| Crystal | Space group | Theory | Remark | Result | observed |
|---|---|---|---|---|---|
| ferberite (FeWO4) | P2/c, no. 13 | revPBE | - | unit cell dimension a 4.775 angstrom; b 5.790 angstrom; unit-cell edge length c 5.007 angstrom; angle between the a and c axes 89.40 degrees | a = 4.725, b = 5.696, c = 4.95 Å (neutron powder diffraction, on the paper's own axes) |
| orthorhombic GdFeO3 | - | r²SCAN+D4 | - | unit cell dimension a 5.605 angstrom; b 7.640 angstrom; unit-cell edge length c 5.321 angstrom | a = 5.609, b = 7.669, c = 5.349 Å (diffraction, on the paper's own axes) |
| brannerite-type MgV2O6 | - | HSEsol | it relaxed far from the starting structure | unit cell dimension a 9.739 angstrom; b 3.481 angstrom; unit-cell edge length c 6.876 angstrom; angle between the a and c axes 99.70 degrees | a = 9.279, b = 3.502, c = 6.731 Å (powder, X-ray diffraction, on the paper's own axes) |
| CdI2-type VCl2 | P-3m1, no. 164 | optB88-vdW | - | unit cell dimension a 3.520 angstrom; unit-cell edge length c 5.834 angstrom | a = 3.6, c = 5.83 Å (CdI2 type, X-ray powder diffraction) |
| cubic YbCd6 | I23, no. 197 | DFT (LDA) | - | unit cell dimension a 15.168 angstrom | a = 15.638 Å (diffraction) |
| chalcopyrite CuAlSe2 | I-42d, no. 122 | vdW-DF2 | - | unit cell dimension a 5.818 angstrom; unit-cell edge length c 11.392 angstrom | a = 5.617, c = 10.92 Å (chalcopyrite, 298 K) |
| Heusler Co2TiSn | Fm-3m, no. 225 | PBE+D3 | - | unit cell dimension a 6.018 angstrom | a = 6.077 Å (Heusler) |
| rocksalt TbN | - | MS2 | - | unit cell dimension a 4.896 angstrom | a = 4.922 Å (powder) |